First-principles data

Mg3Sn4GeO8 (space group Pm) | TASK | computed bandgap 1.25 eV
NbGe2 (space group I4/mmm, No. 139), biaxially strained by -1.5% in the (001) plane | HSE | computed bandgap 0.00 eV [lab value: unstrained NbGe2 (P6222): band gap 0 eV (a metal, no gap)]
ordered ZrS0.5Se1.5 (space group P-1, No. 2) | HSE06+D3(BJ) | computed bandgap 1.05 eV
Hf2V2C3 (space group C2/m, No. 12) | GGA-PBEsol | computed bandgap 0.00 eV
CoNi3Cu2 (space group P3m1, No. 156), uniaxial [11-20] strain of -1.2% | GGA-PBEsol | computed bandgap 0.00 eV
Ti3MoAl2 (space group P-3m1, No. 164), uniaxial [0001] strain of -1.5% | HSE | computed bandgap 0.00 eV
ZnCd2HgS4 (space group I-42m, No. 121) | HSE | computed bandgap 1.86 eV
Li7Mn5O12 (space group P2/m, No. 10) | GGA-PBEsol | computed bandgap 0.00 eV
Y2InGaAl3P7 (space group Cm, No. 8) | evGW0@r2SCAN | computed bandgap 2.06 eV
C6H14Fe2N4O4Te2 (space group P-1) | HSE06+D3 | computed bandgap 2.27 eV
Pt2NiSi3 (space group R3m) | revTPSS | computed bandgap 0.00 eV
BaFe4O7 (space group P63/m) | PBEsol+DMFT (remark: not the ground state) | computed bandgap 3.73 eV
InPtAu6 (space group I4/mmm) | r²SCAN | computed bandgap 0.00 eV
Fe3N (space group P6322), spins up-down-up-down | HSE | computed bandgap 0.00 eV
Pd3In (space group Fm-3m), on the lattice of Pd3Al | GGA-PBEsol | computed bandgap 0.00 eV
Ba2ZnO3 (space group Immm), -1% uniaxial strain along [100] | GW (G0W0 from HSE06) | computed bandgap 2.37 eV
CoGa3 (space group P42/mnm) | HSE | computed bandgap 0.00 eV [lab value: band gap 0 eV (tetragonal, a metal, no gap)]
Co4FePtNi12 (space group P-1, No. 2), uniaxial [100] strain of +1% | HSE | computed bandgap 0.00 eV
YTa7O19 (space group P-6c2, No. 188) | CAM-B3LYP | computed bandgap 7.92 eV
Ru3Co2 (space group I4/mmm), -2.4% uniaxial strain along [001] | DFT-LDA | computed bandgap 0.00 eV
Pt5SnSb (space group P4/mmm, No. 123), P = 12 GPa | BLYP | computed bandgap 0.00 eV
Ti2Mo (space group C2/m, No. 12) | GGA-PBEsol | computed bandgap 0.00 eV
KMgIrCl6 (space group P312), on the lattice of RbMgIrCl6 | HSE | computed bandgap 3.88 eV
InGa3BAs5 (space group R3m), at 4 GPa | WC | computed bandgap 0.00 eV